Simulation summary

According to r²SCAN, rhombohedral CdGa2Te4 [R-3m] has a density of states within about 0.2 eV of the Fermi level of 0.120 states/eV per atom.

At the HSE level, Ti2V3Cu [R-3m] (remark: without LO-TO splitting) shows a highest zone-center phonon frequency of 345 cm⁻¹.

At the Stillinger-Weber (force field) level, rhombohedral Hg4Se2Te5Zn3 [R3m] shows an elastic constant C44 of 16.71 GPa, a Poisson's ratio (Hill average) of 0.340, a longitudinal speed of sound in a polycrystal of 3.179 km/s, a transverse speed of sound in a polycrystal of 1.565 km/s and an elastic Debye temperature of 169.1 K.

At the mTASK level, rhombohedral Al4InN5 [R-3m] (-1.6% biaxial strain in the (0001) plane) shows a theoretical band gap of 4.38 eV. Measurements on Al0.8In0.2N (alloy, P63mc) find a band gap of 4.44 eV (film, in the basal plane, 300 K, spectroscopic ellipsometry).

At the PBEsol+U level, tetragonal AgLiMoO4 [I-4] shows a mean electron effective mass of 0.85 electron masses.

At the vdW-DF3-opt2 level, tetragonal GaMoTa [I4mm] shows a density of states within about 0.2 eV of the Fermi level of 0.364 states/eV per atom and a mean Fermi velocity of 3.642 10⁵ m/s.

At the GGA-PBEsol level, CsTlTiF6 [P312] (on the lattice of CsTlZrF6) (remark: without LO-TO splitting) shows a highest zone-center phonon frequency of 564 cm⁻¹.

At the r²SCAN level, trigonal Al3Ga3P2Sb4 [P3m1] (on the lattice of Ga3Al3P2As4) shows a mean distance to the nearest neighbour of 2.383 Å and a mean distance from the Sb site to its 4 nearest neighbours of 2.484 Å.

At the revM11 level, orthorhombic AsCa2MgSb [Cmc2_1] shows a theoretical band gap of 6.06 eV.

At the HSE12s+SOC level, tetragonal AuLaScSi2 [I-4m2] shows a density of states within about 0.2 eV of the Fermi level of 0.417 states/eV per atom.

According to MACE-MPA-0 (machine-learned potential), orthorhombic MgPb2S5Sn2 [Imm2] (on the lattice of MgPb2Sn2Se5) (remark: doubtful: the cells may differ in a second way, such as a distortion that only some of them made, so their differences needn't come from the stated change; without LO-TO splitting) has a highest zone-center phonon frequency of 264 cm⁻¹.

At the SevenNet-l3i5 (machine-learned potential) level, tetragonal AlHf2Ni2Sb [I-42d] shows a formation energy of -0.64 eV per atom.

According to LDA, rhombohedral CsO3RbSn2 [R-3m] (-0.8% biaxial strain in the (10-10) plane) has a lowest optical phonon at the zone centre (negative if imaginary) of 40.47 cm⁻¹.

At the AM05 level, tetragonal Co2HfSi2 [I4/mmm] shows a density of states within about 0.2 eV of the Fermi level of 0.508 states/eV per atom.

According to BLYP, tetragonal Mg2Na2PSb [P4mm] has an elastic constant C13 of 16.04 GPa, an elastic constant C33 of 56.86 GPa, an elastic constant C44 of 9.34 GPa, a Poisson's ratio (Hill average) of 0.287, a longitudinal speed of sound in a polycrystal of 4.280 km/s and a transverse speed of sound in a polycrystal of 2.341 km/s.

At the r²SCAN level, cubic Cu3In [Pm-3m] shows a resistivity at 300 K of 5.2 μΩ cm.

At the r²SCAN level, cubic K2NbO6Sn [Fm-3m] (remark: doubtful) shows an electron-phonon coupling constant λ of 0.122 and an electrons' mean free path at 300 K of 7.154 nm.

At the GGA-PBEsol level, trigonal As3Ga2In2Sb [P3m1] shows a bulk modulus of 55 GPa.

According to GGA-PBEsol, hexagonal C2GeV4Zn [P-6m2] has a formation energy of -0.50 eV per atom.

At the PBEsol+DMFT level, cubic FeMn2Sn [F-43m] shows a theoretical band gap of 0.00 eV.

According to rVV10, monoclinic InSSb3Se3Te2 [Cm] has a volume of 29.4 Å³ per atom.

At the GGA-PBEsol level, cubic In4Ni3Pd [Im-3m] (remark: doubtful) shows a density of states within about 0.2 eV of the Fermi level of 0.406 states/eV per atom.

According to LDA, 2H-NbSe2 has a lowest optical phonon at the zone centre (negative if imaginary) of 13.67 cm⁻¹.

At the r²SCAN level, tetragonal Mg2O5Zn3 [I4/mmm] shows a formation energy of -2.11 eV per atom.

At the r²SCAN level, cubic NZr (-1.2% uniaxial strain along [001]) shows a density of states within about 0.2 eV of the Fermi level of 0.322 states/eV per atom, a mean Fermi velocity of 10.42 10⁵ m/s, a Drude plasma energy (mean over directions) of 8.954 eV, a Drude plasma energy (in the basal plane) of 8.917 eV, a Drude plasma energy (along c) of 9.029 eV and a resistivity times mean free path, ρλ (mean over directions) of 6.663 10⁻¹⁶ Ω m². In the lab, NZr (Fm-3m) shows a plasma energy of 7.35 eV (film, 295 K, Drude-Lorentz fit to published optical spectra) and a plasma energy of 8.07 eV (at room temperature, by spectroscopic ellipsometry, on an epitaxial film).

At the r²SCAN+rVV10 level, monoclinic Ag2O7Sb2 [C2/m] shows a density of states within about 0.4 eV of the Fermi level of 0.276 states/eV per atom.

According to r²SCAN, orthorhombic AlMn3V2 [Cmmm] (-0.8% uniaxial strain along [100]) (remark: doubtful) has a lowest optical phonon at the zone centre (negative if imaginary) of 138.7 cm⁻¹.

According to LDA, monoclinic S2Sn5Te3 [C2/m] (on the lattice of Ge5S2Te3) (remark: without LO-TO splitting) has a highest zone-center phonon frequency of 253 cm⁻¹.

At the HSE level, monoclinic Ca2Cd3Se4Te [Cm] (+1.5% uniaxial strain along [100]) shows a theoretical band gap of 1.34 eV.

According to mBEEF, Mg3IrGa3Ge2 [P-62m] has a formation energy of -0.32 eV per atom.

At the r²SCAN+rVV10 level, tetragonal Ba2H5Ir [I4mm] (remark: doubtful) shows a hole mass (harmonic mean over directions) of 3.913 m_e.

According to r²SCAN, orthorhombic BInP2 [Pmc2_1] has a formation energy of -0.12 eV per atom.